Simulation summary

Crystal; Space group; Case; Functional; Remark; Average volume per atom [A^3/atom]; measured
ZnGeN2; R3m; -; MACE-MPA-0+D3(BJ) (machine-learned potential); -; 11.8; ZnGeN2 (Pna21): volume 11.40 Å³/atom (diffraction)
AlB2-type titanium diboride; P6/mmm; biaxially strained by -3% in the (11-20) plane; RPBE; -; 8.3; unstrained TiB2 (P6/mmm): volume 8.59 Å³/atom (diffraction)
cadmium metal (Cd); R-3m; -; DFT (PBEsol); -; 21.0; Cd (P63/mmc): volume 21.59 Å³/atom (diffraction)
CaMgOS; R3m; -; DFT (PBEsol); doubtful: the cell's symmetry or starting geometry may have kept it from a lower structure; 15.5; -